First-principles data

WMoO6 (Cmcm), -3% biaxial strain in the (001) plane by DFT-PBEsol → volume 13 Å³ per atom
TiO2(B) (C2/m) by DFT-PBE → volume 12 Å³ per atom [measured: TiO2 (P42/mnm): volume 10.41 Å³/atom (diffraction)]
AlAs3B5N3 (#8) by GFN1-xTB (tight binding) → volume 10 Å³ per atom
O3SeSr (#11) by PET-MAD-S 1.6 (machine-learned potential) → volume 15 Å³ per atom [measured: volume 15.29 Å³/atom (295 K, diffraction)]